compound & space group & system & method & remark & volume [Å³/atom] & experiment \\
\hline
YGaN2 & P-4m2 & - & MACE-MPA-0+D3(BJ) (machine-learned potential) & - & 14.6 & - \\
V$_{3}$MoO$_{6}$ & #146 & (0001) plane strained biaxially by +1.6% & r2SCAN & doubtful & 10.4 & - \\
rhombohedral lanthanum aluminum oxide & - & (11$\bar{2}$0) plane strained biaxially by +1% & CHGNet 0.3.0+D3(BJ) (machine-learned potential) & - & 11.0 & unstrained LaAlO3 (R-3c): volume = 10.85 Å³/atom (diffraction) \\
TaSrSe$_{2}$ & #187 & - & r2SCAN & - & 26.5 & - \\
Cs$_{2}$ZrPAs & #71 & - & PBE & - & 41.5 & - \\
ordered Ge$_{0.125}$Si$_{0.875}$ & #215 & (001) plane strained biaxially by -1.5% & Tersoff (force field) & - & 20.0 & - \\
In$_{2}$GaAlN$_{4}$ & #156 & pressure: 12 GPa & GFN1-xTB (tight binding) & - & 13.4 & - \\
wurtzite ZnS & P63mc & - & r²SCAN+D3(BJ) & - & 19.2 & volume = 19.81 Å³/atom (diffraction) \\
ordered Sn$_{0.25}$Si$_{0.75}$O$_{2}$ & #10 & (001) plane strained biaxially by -1.6% & MACE-MPA-0 (machine-learned potential) & - & 9.0 & - \\
CoCuSi2 & Pmc21 & +2% biaxial strain in the (001) plane & MACE-MPA-0 (machine-learned potential) & - & 12.6 & - \\
Ca3Ga & Fm-3m & at 2 GPa & BLYP & - & 29.0 & - \\
La$_{2}$NiTiO$_{6}$ & #123 & pressure: 6 GPa & PBEsol & - & 11.2 & - \\